Simulation summary

Q: What does GLLB-SC give for Pb2SnO4 (space group I4/mmm) (on the lattice of Ba2SnO4)?
A: The calculated smallest direct gap is 4.055 eV.

Task: estimate the r2SCAN+D4 result for C₁₃H₆S₁₂ (space group P-1) (P = 0.5 GPa).
Answer: mean electron effective mass 2.18 electron masses

Task: estimate the SevenNet-0 (machine-learned potential) result for Ga1 Ir7 (space group Fm-3m).
Answer: formation energy -0.08 eV per atom

Task: estimate the MACE-MPA-0 (machine-learned potential) result for HfGaB4 (space group Immm).
Answer: volume 9.8 Å³ per atom

Q: What does optPBE-vdW give for AgSc3As2Te2 (space group P-4m2)?
A: The volume is 29.3 Å³ per atom.

Task: estimate the HSE06 result for WNb2Cr2N5 (space group Imm2).
Answer: net magnetic moment 0.45 μB per atom

Task: estimate the MACE-MPA-0 (machine-learned potential) result for Ag2 Cu1 In2 Ni1 (space group P3m1).
Answer: elastic constant C44 16.72 GPa, Poisson's ratio (Hill average) 0.419, longitudinal speed of sound in a polycrystal 3.557 km/s, transverse speed of sound in a polycrystal 1.325 km/s and elastic Debye temperature 174.3 K

Task: estimate the BEEF-vdW result for Bi2 O6 Zn1 (space group C2) (remark: doubtful: the average over energy may be far from the value at the Fermi level itself, and can even change the other way).
Answer: density of states within about 0.2 eV of the Fermi level 0.177 states/eV per atom

Task: estimate the r2SCAN+D3(BJ) result for C₅H₁₃Cl₃N₂Zn (space group P2₁) (P = 4 GPa).
Answer: mean electron effective mass 1.34 electron masses

Task: estimate the r2SCAN+rVV10 result for Fe1 O6 Pb2 Sn1 (space group R-3) (R-3 ordered phase, 0% dissimilar pairs).
Answer: calculated band gap 0.00 eV

Q: What does r²SCAN give for Cr4 Mo3 (space group C2/m) (remark: doubtful: the reference from which the result counts may be unsound)?
A: The formation energy is 0.26 eV per atom.

Q: What does rev-vdW-DF2 give for PtZrSe3Te (space group Pm) (-1.5% uniaxial strain along [001])?
A: The volume is 23.7 Å³ per atom.

Task: estimate the vdW-DF-cx result for Cd2 Mg3 Pd4 (space group P-3m1) (at the lattice parameters of Mg₃Pd₄In₂).
Answer: calculated band gap 0.00 eV

Task: estimate the PBEsol result for C2 Hf1 Ti5 (space group Pm).
Answer: formation energy -0.45 eV per atom

Q: What does PBEsol give for Au3 Bi2 K1 Rb2 (space group R-3m)?
A: The volume is 32.1 Å³ per atom.

Q: What does r²SCAN give for Li2CaPbCl6 (space group R3) (+3% uniaxial strain along [0001], other dimensions held)?
A: The energy relative to the unstrained cell is 1.706 meV/atom and the uniaxial stress, positive in tension is 0.889 GPa.

Task: estimate the PET-OMAD-S (machine-learned potential) result for La3In3Se2S4 (space group P1) (remark: without LO-TO splitting).
Answer: highest zone-center phonon frequency 237 cm⁻¹

Task: estimate the r2SCAN+SOC result for Al1 Au4 Ga1 La2 Zn2 (space group C222) (+3.6% shear deformation between [100] and [010]) (remark: doubtful: the k-mesh, or the interpolation on it, may be too coarse).
Answer: density of states within about 0.2 eV of the Fermi level 0.595 states/eV per atom

Task: estimate the r2SCAN+D4 result for F2 Na4 Sr1 Te2 (space group P4/mmm).
Answer: mean electron effective mass 0.45 electron masses

Q: What does RS-DDH give for Gd1 H1 O1 (space group R-3m) (at the lattice parameters of AcOH)?
A: The net magnetic moment is 2.33 μB per atom.

Q: What does revTPSS give for B20 manganese monosilicide?
A: The density of states within about 0.2 eV of the Fermi level is 0.518 states/eV per atom, the spin polarisation near the Fermi level is -64.16 % and the largest spin moment on one atom is 1.055 μB.
As measured, it has an ordered moment of 0.4 μB (cubic B20, for Mn, helimagnetic ordered state).

Task: estimate the r2SCAN50 result for Hf1 Mg1 Te4 Tl2 (space group P4/nbm) (remark: doubtful: it includes the strain energy of another functional's geometry).
Answer: energy relative to the I-42m order 5.336 meV/atom

Task: estimate the PBEsol+SOC result for Co1 Mn5 Zn4 (space group P4/mmm).
Answer: net magnetic moment 1.72 μB per atom

Task: estimate the PET-OMAD-S (machine-learned potential) result for As1 Au1 Ca1 (space group P-62m) (remark: without LO-TO splitting).
Answer: highest zone-center phonon frequency 227 cm⁻¹

Q: What does r2SCAN+D3(BJ) give for Br2 Ca3 Fe2 O5 (space group I4/mmm) ((001) plane strained biaxially by -1.5%)?
A: The volume is 15.3 Å³ per atom.

Task: estimate the r²SCAN result for Be1 Cd5 S5 Se1 (space group Cm).
Answer: mean electron effective mass 0.18 electron masses

Task: estimate the MS1 result for Cu3 Mn1 Zn4 (space group P4/mmm) ((100) plane strained biaxially by +1.5%).
Answer: net magnetic moment 0.35 μB per atom

Q: What does HISS give for Nb2MoAl7Co (space group Cm)?
A: The volume is 14.9 Å³ per atom.

Q: What does HSE06 give for N4 Ru1 (space group P-1)?
A: The calculated band gap is 0.00 eV.

Q: What does rVV10 give for C2HgN2Se2 (space group P21/c) (-3% uniaxial strain along [010])?
A: The calculated band gap is 1.73 eV.

Task: estimate the PBEsol result for V3Se4 (space group P-1) (-0.75% uniaxial strain along [001]).
Answer: volume 17.0 Å³ per atom
As measured, unstrained V3Se4 (C2/m) has a volume of 18.24 Å³/atom (diffraction).

Task: estimate the r²SCAN result for Hf6Zn4InPb (space group I4/mmm) (+1% biaxial strain in the (001) plane).
Answer: density of states within about 0.4 eV of the Fermi level 0.694 states/eV per atom, energy relative to the unstrained cell 1.547 meV/atom and mean in-plane stress, positive in tension 1.304 GPa